First-principles data

Task: estimate the PBEsol result for the (11-20) MgBeO2 surface in P3m1, no. 156 (10.5 Å slab).
Answer: ionisation energy 5.26 eV

Q: What does PBE give for the (11-20) PtCoOSe surface in R3m, no. 160 (6.3 Å slab)?
A: The ionisation energy is 5.03 eV.

Task: estimate the vdW-DF-cx result for a (001)-oriented film of zirconia (~14 Å thick, outermost O replaced by S).
Answer: ionisation energy 6.63 eV

Q: What does PBE give for the (0001) tin surface in P6_3/mmc, no. 194 (slab thickness 3.8 Å, H-passivated)?
A: The ionisation energy is 4.97 eV.

Task: estimate the PBEsol result for the (11-20) surface of Pb2SSe in R-3m (8.5 Å film).
Answer: ionisation energy 4.66 eV

Task: estimate the PBEsol result for the (11-20) lithium bismuthate surface in R-3c, no. 167 (10.9 Å slab).
Answer: ionisation energy 7.52 eV

Q: What does PBEsol give for the (010) GeSi2N4 surface in P2_1/m, no. 11 (4.4 Å slab)?
A: The ionisation energy is 5.98 eV.

Q: What does revPBE give for the (001) HT-clinoenstatite magnesium metasilicate surface (9.9 Å slab)?
A: The ionisation energy is 6.00 eV.

Q: What does PBE give for the (001) α-PbO2-type tin dioxide surface in Pbcn, no. 60 (13.1 Å slab)?
A: The ionisation energy is 7.10 eV.
In the lab, SnO2 (rutile, P42/mnm) shows an ionisation energy of 8.5 eV.

Task: estimate the r²SCAN+D3(BJ)-ATM result for the (10-11) carbon surface in R-3, no. 148 (slab thickness 13.4 Å, H-passivated).
Answer: ionisation energy 3.93 eV

Q: What does HSE06@PBE give for the (11-20) Al2CS surface in R3m, no. 160 (13.8 Å slab)?
A: The ionisation energy is 5.28 eV.

Task: estimate the HSE06 result for a 2D slab of ZrSnS2Se2 (remark: doubtful).
Answer: ionisation energy 6.46 eV

Q: What does PBE+D3(BJ) give for the (110) surface of zinc-blende InSb in F-43m (9.4 Å film)?
A: The ionisation energy is 4.57 eV.
Experimentally, it has an ionisation energy of 4.77 eV (single crystal, (110) face, photoelectric threshold).

Q: What does HSE06 give for the (001) hafnium titanate surface in P2/c, no. 13 (7.7 Å slab)?
A: The ionisation energy is 7.10 eV.

Task: estimate the LDA result for a 2D slab of Tl3As5O9 in P31m, no. 157 (thickness 1 layer) (remark: doubtful).
Answer: ionisation energy 7.52 eV

Task: estimate the PBE result for a 2D slab of SnHfO3 in R-3, no. 148 (thickness 1 layer).
Answer: ionisation energy 5.47 eV

Q: What does LDA give for a 2D slab of SnPtS2Se2 in Pm, no. 6 (layer count 3) (remark: doubtful)?
A: The ionisation energy is 6.14 eV.

Q: What does PBE give for the (11-20) MgZnO2 surface in P-6m2, no. 187 (3.5 Å slab)?
A: The ionisation energy is 4.90 eV.

Task: estimate the r2SCAN result for the (010) Ga3Al2As4Sb surface in Imm2, no. 44 (8.3 Å slab).
Answer: ionisation energy 5.07 eV

Q: What does r²SCAN+D3(BJ) give for a sheet of tetradymite-type Bi2SeTe2 in R-3m (1 layer)?
A: The ionisation energy is 5.63 eV.

Q: What does PBE give for the (11-20) surface of Mg4SiGe in R-3m (9.0 Å film)?
A: The ionisation energy is 3.85 eV.

Task: estimate the PBEsol result for the (010) SnSi2Ge3 surface in Imm2, no. 44 (slab thickness 18.2 Å, H-passivated).
Answer: ionisation energy 4.14 eV

Task: estimate the r2SCAN result for a (11-20)-oriented film of indium nitride (~7 Å thick, outermost In replaced by Sc).
Answer: ionisation energy 3.87 eV

Q: What does RPBE+D3 give for a (010)-oriented film of GaAl2P3 (roughly 12 Å in thickness, corresponding to a {110} face of the cubic parent)?
A: The ionisation energy is 5.69 eV.

Q: What does PBEsol give for a (110)-oriented film of TiSnS4 (film thickness ~8 Å, plane indexed on the ordered lattice)?
A: The ionisation energy is 6.09 eV.

Q: What does PBEsol give for the (11-20) surface of BAlAsSb in R3m (3.8 Å film)?
A: The ionisation energy is 5.32 eV.

Task: estimate the HSE06 result for the (11-20) EuGe2-type strontium digermanide surface (4.1 Å slab).
Answer: ionisation energy 3.85 eV

Q: What does PBEsol give for the (100) surface of GaAlN2 in Pmn21 (9.4 Å film)?
A: The ionisation energy is 5.92 eV.

Q: What does LDA give for the (10-10) hexagonal gallium nitride surface (8.4 Å slab)?
A: The ionisation energy is 6.03 eV.
As measured, GaN (P63mc) has an ionisation energy of 7.5 eV (p-type; sum of electron affinity and band gap).

Q: What does r2SCAN give for a 2D slab of Al2Ga2TeSeS2 (remark: doubtful)?
A: The ionisation energy is 5.67 eV.

Q: What does LDA give for the (10-10) surface of wurtzite GeC in P63mc (14.0 Å film, hydrogen-capped)?
A: The ionisation energy is 4.39 eV.

Q: What does PBEsol give for the (100) CsO3Cl surface in Pmn2_1, no. 31 (13.1 Å slab)?
A: The ionisation energy is 6.26 eV.